Within DFT-r2SCAN, Se_{Te} in MgY2Te4 (No. 141) (1 in 16) is found to have a substitution energy of -0.73 eV. Ag2Cu5 (No. 166) was studied in r²SCAN+D3(BJ)-ATM, where its mean atomic volume equals 13.2 A^3/atom. Within rVV10, Pb_{K} in rhombohedral KNbO3 (1 in 7) (remark: doubtful: it includes the strain energy of another functional's geometry) is found to have a substitution energy of 2.19 eV. In experiments on Ag2V4O11 (C2/m), the band gap is 2.0 eV (nanostructure, diffuse reflectance). Zr substituting for V (site 2 of 2) in Ag2V4O11 (P-1) (1 in 8) was studied in DD-r²SCANH (remark: doubtful: the cells may differ in a second way, such as a distortion that only some of them made, so their differences needn't come from the stated change), where its calculated largest energy gap near the Fermi level equals 2.304 eV and its calculated highest occupied to lowest unoccupied eigenvalue gap equals 2.304 eV. Within DFT-r2SCAN, a (010) film of Y2IrGe (about 8 Å thick (on the ordered crystal's own axes)) is found to have a DOS near EF (about ±0.2 eV) of 0.671 states/eV per atom. Within DFT-r2SCAN, Cs2KRhF6 (No. 225) is found to have a formation energy of -2.66 eV atom⁻¹. Sc_{Ti} in Ruddlesden–Popper Sr3Ti2O7 (No. 139) (1 in 8) was studied in N12 (remark: doubtful: the moment doesn't fit the electron count, so bands are partly filled on this k-mesh), where its M_tot per cell equals 0.798 μB and its largest on-site spin moment equals 0.085 μB. BaPt4In6(001) (No. 121) (14.9 Å film) was studied in DFT-HSE06, where its calculated energy band gap equals 0.00 eV.